compound; space group; system; theory; remark; result; lab value
monoclinic Mo16AgAu; #12; cell parameters taken from Ta16AgAu; r2SCAN; -; theoretical energy band gap 0.00 eV; -
monoclinic InGaAl4As4P2; #8; -; PBEsol; doubtful; effective mass of electrons 0.12 m_e; -
tetragonal Y4AlSb5; #87; cell parameters taken from Y4ScSb5; r2SCAN; -; N(E) within ~0.2 eV of EF 0.271 states/eV per atom; -
HoGa2; Fd-3m; -; r2SCAN; -; volume per atom 19.6 Å³ per atom; HoGa2 (P6/mmm): volume 20.51 Å³/atom (diffraction)
InGa5P3Sb3; P3m1; -; HSE06; doubtful: it includes the strain energy of another functional's geometry; E_f -0.24 eV atom⁻¹; -
rhombohedral CaZnAsI; #166; sheared by +1.8% between the [1-100] and [0001] axes; r2SCAN+D3(BJ); -; "average nearest-neighbor distance 2.790 Å; minimum first-shell coordination distance d_min of Zn 2.539 Å; largest Zn–ligand distance in the first coordination shell 2.569 Å"; -
Pd3In; Pm-3m; +0.8% uniaxial strain along [111]; vdW-DF3-opt1; -; "N(E) within ~0.2 eV of EF 0.828 states/eV per atom; avg. Fermi velocity vF 3.486 10⁵ m/s; strain energy per atom 0.558 meV per atom; uniaxial tensile stress (negative in compression) 1.461 GPa"; -
double perovskite Sr2AlTaO6; Fm-3m; -; PET-OMat-S (machine-learned potential); -; volume per atom 12.1 Å³ per atom; -